Calculated properties

HfCo₄As₂ in P4₂/mnm, tin on the arsenic site, 1 in every 8 substituted; r2SCAN; density of electronic states g(E) within roughly 0.4 eV on either side of the Fermi level 0.605 states/eV per atom; spin polarization around the Fermi energy -43.61 %; total spin magnetic moment of the cell 23.21 μB; largest on-site spin moment 1.602 μB
Mn₃Pt in Pm3̄m; HSE06; net spin moment 2.9 μB/atom
Rb2AsP2 in Fmmm, neutral As vacancy, 30-atom cell; MS1; total spin magnetic moment of the cell 1.001 μB; largest on-site spin moment 0.154 μB
SrZnO2 in Pna21; PBEsol; calculated minimum direct band gap 2.048 eV [experiment: SrZnO2 (Pnma): band gap 3.95 eV (nanostructure, optical absorption edge)]
La3Pd2Ag in R-3c, neutral Ag-on-Pd antisite, 24-atom cell, from the pure elements; rev-vdW-DF2 (remark: doubtful: it includes the strain energy of another functional's geometry); E_form 1.3 eV
TaNbC2 in P31m; r2SCAN; lattice constant a 5.306 Å; unit cell dimension c 6.000 Å
(100) Sr₂AlBiO₆ surface in I4/m, 11.1 Å thick layer; MACE-MPA-0 (machine-learned potential); surface energy σ 0.7 J/m²
(101̄1) Y₂Ni₂Se surface in R3̄m, 13.4 Å thick layer; PBEsol+DMFT; largest long-lived d-shell local moment in the paramagnetic state 0.113 μB; largest instantaneous d-electron local moment 1.010 μB; quasiparticle mass enhancement 1.258
Ba₂GeNAs in P2₁/m; HSE06; calculated maximum gap around the Fermi energy 0.428 eV; calculated energy separation between the highest filled and lowest empty states 0.428 eV
Na3Ca2TaO6 in Fddd; HSE06; lattice constant a 6.586 Å; cell length b 9.493 Å; unit cell dimension c 19.61 Å; calculated density 4.617 g/cc; mean nearest-neighbour (NN) spacing 2.154 Å; minimum atomic pair distance r_min 2.005 Å [experiment: a = 6.595, b = 9.493, c = 19.64 Å (298 K, diffraction, on the paper's own axes)]
NbW₃ in P4₂/mmc; r2SCAN; lattice constant a 5.120 Å; unit cell dimension c 5.062 Å
(100) KAgSe surface in P4/nmm, 17.8 Å thick layer; HSEsol; electron affinity 2.9 eV
Ca₃Pd₂ in R3̄, hafnium on the calcium site (14-fold site), 1 in every 18 substituted; SevenNet-0 (machine-learned potential); energy of substitution 0.4 eV
TaNi5 in P2/m; PBEsol; bulk modulus 237 GPa
dihafnium sulfide in P6₃/mmc, palladium on the hafnium site, 6.25% Pd doping; v2-sregTM; density of electronic states g(E) within roughly 0.4 eV on either side of the Fermi level 0.459 states/eV per atom
(110) Fe₃AlSi₂ surface in P4/mmm, 7.8 Å thick layer; r2SCAN; work function Φ 4.8 eV
Ti₃Pt₂PdZn₂Al in Amm2, manganese on the titanium site (site 1 of 2), 16.7% Mn doping; HSE06 (remark: doubtful: the cells may be in different spin or electronic states, so their differences needn't come from the stated change); density of electronic states g(E) within roughly 0.4 eV on either side of the Fermi level 0.348 states/eV per atom
NiAu₄Cu₂ in I4/mmm, neutral gold antisite on the nickel site, 28-atom supercell, referenced to the pure elements; PET-OMat-S (machine-learned potential); E_form 0.1 eV
BiSb7O14 in P1; PBEsol; enthalpy of formation -1.4 eV per atom
(112̄0) CsLi₂BiBr₆ surface in R3̄, 6.9 Å thick layer; HSE06; electron affinity 3.3 eV
(001) Zr₃Se₄ surface in C2/m, 11.8 Å thick layer; PBEsol; surface energy σ 1.3 J/m²
(010) CsSnFBr₂ surface in P2₁/m, 10.9 Å thick layer; HISS+SOC; calculated minimum direct band gap 3.326 eV
SrCo₄Ge₆, film with its surfaces parallel to the (001) planes, about 8 Å thick, orientation given in the ordered crystal's axes, with silicon in place of the outermost germanium; r2SCAN; ionization potential (IP) 4.3 eV
MgSnBi₂ in I4̄2d; PBEsol; volume per atom 37 A^3/atom
Mg₂GaIn₃O₈ in R3m; RS-DDH; calculated band gap 3.6 eV
SrAu₂AgZn₂ in P3̄m1; HISS+SOC; density of electronic states g(E) within roughly 0.2 eV on either side of the Fermi level 0.295 states/eV per atom
(010) FrRbO₄ surface in C2/m, 6.4 Å thick layer; MS0 (remark: doubtful: it includes the strain energy of another functional's geometry); surface energy σ 0.3 J/m²
Zr₆SnBi₂ in P31m, neutral bismuth antisite on the zirconium site (4-fold site), 27-atom supercell, referenced to the pure elements; PET-MAD-S 1.6 (machine-learned potential); E_form 2.0 eV
In₃Se₄ in R3̄m; LDA; density of electronic states g(E) within roughly 0.4 eV on either side of the Fermi level 0.182 states/eV per atom
TiNbCo2Si2 in Cm; r2SCAN; volume per atom 15 A^3/atom
HfWCr₄ in F4̄3m, neutral chromium vacancy, supercell of 24 atoms; PBEsol; density of electronic states g(E) within roughly 0.4 eV on either side of the Fermi level 0.925 states/eV per atom
AcScO₃ in Imma, strontium on the actinium site, 1 in every 8 substituted; r2SCAN (remark: doubtful: the moment doesn't fit the electron count, so bands are partly filled on this k-mesh); total spin magnetic moment of the cell 0.856 μB; largest on-site spin moment 0.064 μB